Simulation summary

A neutral Co vacancy in SrCoGe2 (space group R-3m) (32-atom cell) was studied in GGA-PBEsol, where its density of states within about 0.4 eV of the Fermi energy equals 0.706 states/eV per atom, its spin polarization near the Fermi level equals -9.45 % and its maximum local spin moment equals 0.309 μ_B.
Within HSE, neutral bismuth on the magnesium site (BiMg) in monoclinic Bi2Mg (space group C2/m, No. 12) (periodic cell with 36 atoms) (remark: doubtful: the cells may differ in a second way, such as a distortion that only some of them made, so their differences needn't come from the stated change) is found to have a density of states within about 0.4 eV of the Fermi energy of 0.380 states/eV per atom.
Manganese on the titanium site (MnTi) in tetragonal Ti2Sr2As2OF2 (space group I4/mmm, No. 139) (12.5% Mn doping) was studied in GGA-PBEsol, where its density of states within about 0.4 eV of the Fermi energy equals 0.366 states/eV per atom, its spin polarization near the Fermi level equals -2.62 %, its net spin magnetisation per cell equals 1.437 μ_B and its maximum local spin moment equals 2.459 μ_B.
Within vdW-DF-C09, tetragonal Cu5Pt4 (space group I4/mmm, No. 139) is found to have a density of states within about 0.4 eV of the Fermi energy of 0.763 states/eV per atom.
rhombohedral Nb4Ta3C7 (space group R-3m, No. 166) was studied in HSE, where its density of states within about 0.4 eV of the Fermi energy equals 0.287 states/eV per atom.
half-Heusler PtErSb was studied in HSE12s, where its density of states within about 0.4 eV of the Fermi energy equals 0.019 states/eV per atom and its maximum local spin moment equals 3.029 μ_B.
Co substituting for Ni (next to 12 Ni) in Ni7Sn (space group Fm-3m) (1 in 28) was studied in LDA, where its density of states within about 0.4 eV of the Fermi energy equals 1.405 states/eV per atom, its spin polarization near the Fermi level equals -29.34 %, its net spin magnetisation per cell equals 9.553 μ_B and its maximum local spin moment equals 1.735 μ_B.
Na substituting for Ca (site 1 of 2) in Ca3MnN4 (space group Pmn21) (1 in 12) was studied in r²SCAN, where its density of states within about 0.4 eV of the Fermi energy equals 0.264 states/eV per atom, its spin polarization near the Fermi level equals 92.91 %, its net spin magnetisation per cell equals 3 μ_B and its maximum local spin moment equals 0.820 μ_B.
Within GGA-PBEsol, Hf4NbZn5 (space group P4/mmm) is found to have a density of states within about 0.4 eV of the Fermi energy of 0.574 states/eV per atom.
Within LDA, a neutral molybdenum vacancy defect (VMo) (14-fold site) in monoclinic Mo6TaTi2 (space group C2/m, No. 12) (periodic cell with 27 atoms) is found to have a density of states within about 0.4 eV of the Fermi energy of 0.984 states/eV per atom.
tetragonal Cr3WTi2 (space group P4/mmm, No. 123) was studied in vdW-DF-cx, where its density of states within about 0.4 eV of the Fermi energy equals 1.271 states/eV per atom, its spin polarization near the Fermi level equals -18.33 % and its maximum local spin moment equals 1.501 μ_B.
Neutral copper on the nickel site (CuNi) in orthorhombic NiCoCuS4 (space group Imma, No. 74) (periodic cell with 28 atoms) was studied in HSE, where its density of states within about 0.4 eV of the Fermi energy equals 0.241 states/eV per atom.
Within mTASK, orthorhombic CoRuTi2Si2 (space group Pmn2_1, No. 31) is found to have a density of states within about 0.4 eV of the Fermi energy of 0.567 states/eV per atom.
orthorhombic SnPt3La2Si4 (space group C222, No. 21) was studied in HSE, where its density of states within about 0.4 eV of the Fermi energy equals 0.230 states/eV per atom.
hexagonal Ca2Sr3Sb3 (space group P6_3/mcm, No. 193) was studied in GGA-PBEsol, where its density of states within about 0.4 eV of the Fermi energy equals 0.350 states/eV per atom.
Within MS0, neutral ruthenium on the rhodium site (RuRh) (site 1 of 2) in tetragonal Rh3Ru (space group I4/mmm, No. 139) (periodic cell with 32 atoms) is found to have a density of states within about 0.4 eV of the Fermi energy of 1.098 states/eV per atom.
Within r²SCAN, NbZn3 (space group P-6m2) is found to have a density of states within about 0.4 eV of the Fermi energy of 0.544 states/eV per atom.
Mg2Pt5Au (space group Pbam) was studied in r²SCAN, where its density of states within about 0.4 eV of the Fermi energy equals 0.713 states/eV per atom.
Within HSE, arsenic on the phosphorus site (AsP) (site 1 of 2) in monoclinic La4SbP2Se (space group P2/m, No. 10) (substitution level 1/8) is found to have a density of states within about 0.4 eV of the Fermi energy of 0.257 states/eV per atom.
A neutral Ni-on-Ag antisite in Ag2Cu3NiSn2 (space group Pmm2) (32-atom cell) was studied in GGA-PBEsol, where its density of states within about 0.4 eV of the Fermi energy equals 0.394 states/eV per atom.
Within r²SCAN, selenium on the phosphorus site (SeP) (next to 3 Hf and 3 Zr) in trigonal Zr3HfSb2P2 (space group P3m1, No. 156) (substitution level 1/8) is found to have a density of states within about 0.4 eV of the Fermi energy of 0.275 states/eV per atom.
tetragonal Fe5USi3 (space group P4/mmm, No. 123) was studied in r²SCAN (remark: doubtful), where its density of states within about 0.4 eV of the Fermi energy equals 0.629 states/eV per atom, its spin polarization near the Fermi level equals -27.10 % and its maximum local spin moment equals 2.652 μ_B.
Within GGA-PBEsol, monoclinic TaHfMoZrC2N2 (space group C2/m, No. 12) is found to have a density of states within about 0.4 eV of the Fermi energy of 0.340 states/eV per atom and a highest phonon frequency at q = 0 for the cell used in the calculation of 666.3 cm^-1.
A neutral nitrogen vacancy defect (VN) in trigonal Zr4Mg2CN (space group P-3m1, No. 164) (periodic cell with 32 atoms) was studied in TM, where its density of states within about 0.4 eV of the Fermi energy equals 0.698 states/eV per atom.
Se substituting for N (site 1 of 2) in Ti8N3O (space group C2/m) (1 in 9) was studied in GGA-PBEsol, where its density of states within about 0.4 eV of the Fermi energy equals 0.711 states/eV per atom.
Within GGA-PBEsol, a neutral native calcium interstitial (Ca_i) in trigonal In3Pd2Ca3Ge (space group P31m, No. 157) (periodic cell with 27 atoms) is found to have a density of states within about 0.4 eV of the Fermi energy of 0.431 states/eV per atom.
D019 Fe3Ge was studied in r²SCAN, where its density of states within about 0.4 eV of the Fermi energy equals 0.534 states/eV per atom, its spin polarization near the Fermi level equals -19.97 % and its maximum local spin moment equals 2.477 μ_B. Experimentally, it has an ordered moment of 2 μB (hexagonal kagome, Mn3Sn type, for Fe).
A neutral barium vacancy defect (VBa) in cubic Bi4Ba3O12 (space group Im-3, No. 204) (periodic cell with 38 atoms) was studied in HSE03, where its density of states within about 0.4 eV of the Fermi energy equals 0.058 states/eV per atom.
Within r²SCAN+rVV10, neutral boron in an interstitial position (B_i) in hexagonal Ni3SrSi2 (space group P6_3/mmc, No. 194) (periodic cell with 36 atoms) is found to have a density of states within about 0.4 eV of the Fermi energy of 0.462 states/eV per atom.
Within GGA-PBEsol, cubic Cu7Si (space group Fm-3m, No. 225) is found to have a density of states within about 0.4 eV of the Fermi energy of 0.286 states/eV per atom.
Within GGA-PBEsol, a neutral copper vacancy defect (VCu) in rhombohedral ZnCuRhLa (space group R3m, No. 160) (periodic cell with 32 atoms) is found to have a density of states within about 0.4 eV of the Fermi energy of 0.496 states/eV per atom.
tetragonal Ir2FeNb (space group P4/mmm, No. 123) was studied in OFR2, where its density of states within about 0.4 eV of the Fermi energy equals 0.710 states/eV per atom, its spin polarization near the Fermi level equals -16.32 % and its maximum local spin moment equals 1.687 μ_B.